Measurements on Co3Pt (Pm-3m) at ambient pressure find a = 3.664 Å. When L12 Co3Pt (at 5 GPa) is calculated with DFT-PBEsol, the lattice parameter a is 3.581 Å, the mass per unit volume is 13.45 g/cc, the ⟨dNN⟩ is 2.532 Å, the shortest Pt–neighbor distance in the first coordination shell is 2.532 Å, the maximum first-shell Pt–neighbour separation r_max is 2.532 Å and the volume change is -1.954 %.
When ordered Hf0.5Ti1.5N (Pmn2_1) (+2.4% biaxial strain in the (001) plane) is calculated with DFT-r2SCAN, the lattice parameter a is 3.158 Å, the lattice parameter b is 10.32 Å, the c-axis length is 4.935 Å, the mass per unit volume is 7.232 g/cc, the ⟨dNN⟩ is 2.114 Å and the shortest Ti–neighbor distance in the first coordination shell is 2.077 Å.